Computed values

formula & symmetry & case & method & remark & result & measured \\
\hline
Li5CrSi2O8 & C2 & - & PBE+U & - & largest spin moment on one atom 2.910 μB & - \\
BaSrMn2O6 & P-6m2 & - & DFT (r2SCAN) & not the ground state & largest spin moment on one atom 2.806 μB & - \\
YCr$_2$Ga$_3$ & P6/mmm & - & DFT (PBE) & - & largest spin moment on one atom 2.800 μB & - \\
AgCr3O2F6 & P21/c & - & PBE+U & - & largest spin moment on one atom 2.940 μB & - \\
SrLa2CoO5 & I4/mcm & - & PBE+U & - & largest spin moment on one atom 2.590 μB & - \\
MnGeO$_4$ & Cmmm & +2% (001) biaxial strain & PBEsol+U & - & largest spin moment on one atom 2.935 μB & - \\
BaSrRu$_2$O$_6$ & P4/mmm & (001) in-plane biaxial strain of -4.5%, no out-of-plane cell relaxation & DFT (LDA) & doubtful & largest spin moment on one atom 0.000 μB & - \\
LiYFeF6 & Cc & - & DFT (r2SCAN) & - & largest spin moment on one atom 3.710 μB & - \\
Lu$_2$Mn$_2$Ga$_2$O$_9$ & Pbam & - & DFT (r2SCAN) & - & largest spin moment on one atom 3.690 μB & - \\
tetragonal KCrF$_3$ & - & - & DFT (PBEsol) & - & largest spin moment on one atom 3.173 μB & KCrF3 (monoclinic perovskite (I112/m), C2/m): ordered moment = 3.34 μB (for Cr, 10 K, neutron powder diffraction) \\
LiFe$_6$Ge$_4$ & R$\bar{3}$m & +0.75% (0001) biaxial strain & DFT (PBEsol) & - & largest spin moment on one atom 1.619 μB; energy relative to the unstrained cell 1.594 meV/atom; mean in-plane stress, positive in tension 2.661 GPa & - \\
rhodochrosite (manganese carbonate) & R-3c, rhombohedral & - & SCAN & not the ground state & largest spin moment on one atom 4.583 μB & ordered moment = 5 μB (calcite, for Mn) \\
brownmillerite (Ca$_2$FeAlO$_5$) & - & - & PBE+U & - & largest spin moment on one atom 4.210 μB & - \\
Mg$_3$Fe$_9$O$_{16}$ & C222 & - & DFT (r2SCAN) & - & largest spin moment on one atom 4.110 μB & - \\
Zr$_2$WVO$_8$ & Cmmm & (001) in-plane biaxial strain of -1.5%, no out-of-plane cell relaxation & hybrid DFT (HSE06) & - & largest spin moment on one atom 2.208 μB & - \\
BaCoAgIn$_2$ & I4mm & - & LAK & doubtful & largest spin moment on one atom 1.899 μB & - \\